Computed values

Within r²SCAN, Ba4MgSi2N6 [Fddd] is found to have a calculated bandgap of 1.93 eV.

Ba3NbAs3O [Pnma] was studied in perturbation theory (r2SCAN), where its high-frequency dielectric constant ε∞ used in the AMSET calculation equals 7.0.

the Tm₃MgRh₄(112̄0) surface [R3̄m] was studied in r²SCAN, where its workfunction equals 3.81 eV.

Within r²SCAN, Ca3Ag4Ga4 [Immm] (no spin) is found to have an atomic volume of 21.2 Å³/atom.

In the lab, AlN (P63mc) shows a volume of 10.43 Å³/atom (diffraction). Within r²SCAN, 3C-aluminum nitride is found to have an atomic volume of 10.4 Å³/atom.

Within r²SCAN, W₃Mn₂₀C₆ [R3̄m] (remark: the magnetic order is undecided) is found to have a maximum magnetic moment on an individual atom of 2.94 Bohr magnetons, a saturation magnetization of 0.00 T, an absolute DOS spin polarization at EF of 0.00 % and a ferromagnetic stabilization energy relative to the lowest competing magnetic order of -36 meV per magnetic atom.

chalcopyrite lithium indium telluride (temperature: 300, mass of: Li, mass: 107.9) was studied in Boltzmann equation in the hybrid HSE06, with Li's mass set to 107.9, where its average lattice thermal conductivity at 300 K from the Boltzmann transport equation (HSE06, mass of one element changed) equals 2.86 W/mK, its κL along the highest-κL direction with one element's mass modified (BTE, HSE06, 300 K) equals 3.37 W/mK, its lattice thermal conductivity along the least conductive direction at 300 K (BTE, HSE06, atomic mass of one element changed) equals 2.60 W/mK, its phonon thermal conductivity anisotropy (highest/lowest direction) at 300 K from the Boltzmann equation in HSE06, with mass substitution on one element equals 1.29, its mean lattice thermal conductivity κl at 300 K from HSE06 Boltzmann transport, with all elements monoisotopic and one assigned a different mass equals 2.91 W/mK and its mean relative phonon linewidth at 300 K (BTE, HSE06, one element's mass changed) equals 1.55 %.

ThAsSe [P4/nmm] was studied in r²SCAN, where its Ep,mid/Ep,max of the three principal plasma energies equals 1, its integrated solar absorptance A_sol of an optically flat surface equals 53 %, its visible light transmittance of a film 200 nm thick equals 2 %, its −ε1/ε2 at 555 nm equals 0.00, its reflectance R at λ = 555 nm equals 25 % and its absolute reflectance anisotropy between polarizations at 555 nm equals 15 points.

Within r2SCAN+rVV10, YCo₂Ge₂ [I4/mmm] is found to have a D_calc of 7.48 g/cm³, a formation energy ΔEcp relative to the most competing phases of -65 meV per atom, a cohesive energy per atom of 5.07 eV atom⁻¹ and a density of states at the Fermi energy of 0.48 per eV per atom.

cubic BaFeO₃ was studied in r2SCAN+DMFT at 600 K, where its sensitivity of the electrical resistivity to a factor-of-ten decrease in the assumed scattering rate equals 5 %, its κel (DMFT, PM phase, T = 600 K) equals 3.0 W/mK and its paramagnetic-state power factor at 600 K from dynamical mean-field theory equals 0.0 μW/(cm K²).

Within r2SCAN+rVV10, Sc₂RuAl₃ [P6₃/mmc] is found to have an E_f of -0.69 eV atom⁻¹.

Nb₆Zn₇ [R3̄m] was studied in r²SCAN, where its G equals 99 GPa and its Young's modulus E equals 248 GPa.

1T-titanium diselenide was studied in vdW-DF3-opt2, where its E_f equals -1.15 eV atom⁻¹.

Ti5GaSb3 [P63/mcm] was studied in the Boltzmann equation for a metal (on r2SCAN's electron-phonon coupling, with PBEsol's spin-orbit correction), where its electronic mean free path ℓ at T = 300 K from r²SCAN, with any spin–orbit coupling correction included equals 4.7 nm, its phonon-limited electrical resistivity at 300 K equals 80.44 μΩ-cm, its line resistivity at 8 nm linewidth and 300 K (square cross-section, r2SCAN with any spin-orbit coupling correction) equals 100.4 μΩ-cm, its r2SCAN Drude scattering time τ of electrons at 300 K, including any SOC correction equals 18.0 fs, its r2SCAN electrical resistivity anisotropy ratio (max/min, including any SOC correction) equals 1.21 and its ρph(300 K) along the best-conducting direction (r2SCAN, SOC-corrected where applicable) equals 71.15 μΩ-cm.

TbFeSi [P4/nmm] was studied in r²SCAN, where its atomic volume equals 18.2 Å³/atom.

Cd₂SeS [R3m] was studied in r²SCAN, where its E_f equals -0.78 eV atom⁻¹.

Within r²SCAN, the Hf₂TiO₆(311) surface [C2/c] is found to have an E_surf of 1.25 J/m².

Zr2TcRu [Fm-3m] was studied in r²SCAN, where its D_calc equals 9.10 g/cm³, its formation energy ΔEcp relative to the most competing phases equals -11 meV per atom, its cohesive energy per atom equals 6.58 eV atom⁻¹ and its density of states at the Fermi energy equals 0.41 per eV per atom.

SrGe₆N₈ [Imm2] was studied in r²SCAN, where its G equals 73 GPa and its Young's modulus E equals 181 GPa.

HfTeSe₄ [P2/m] was studied in HSE06+D3, where its atomic volume equals 25.0 Å³/atom.

Hf2ZrN4 [Cmcm] was studied in r²SCAN, where its D_calc equals 9.99 g/cm³, its formation energy ΔEcp relative to the most competing phases equals -5 meV per atom and its cohesive energy per atom equals 7.22 eV atom⁻¹.

BaPt2Sn2 [P21/m] was studied in r²SCAN, where its magnetization M equals 0.00 μB per atom.

the Ti₄WN₄(001) surface [I4/m] was studied in r²SCAN, where its E_surf equals 1.80 J/m².

KPtAg [Imma] was studied in r²SCAN, where its magnetization M equals 0.00 μB per atom.